According to r2SCAN meta-GGA, wurtzite zinc selenide (-2.25% [1$\bar{1}$00] uniaxial strain, lateral dimensions fixed) has a mean electron mass of 0.13 electron masses. Measurements on unstrained ZnSe (F-43m) find an electron mass of 0.13 m_e.
At the vdW-DF3-opt2 level, Ga2TiO5 (Cmcm) shows a mean electron mass of 1.35 electron masses.
According to vdW-DF-C09, 2H-copper aluminum oxide (P6$_3$/mmc, no. 194) (+2.4% [11$\bar{2}$0] uniaxial strain, lateral dimensions fixed) has a mean electron mass of 0.65 electron masses.
At the DFT (PBEsol) level, Ga$_4$Al$_3$P$_6$As (R3m, no. 160) (biaxial ε$_∥$ = -0.5%, (10$\bar{1}$0) plane) (remark: doubtful) shows a mean electron mass of 0.36 electron masses.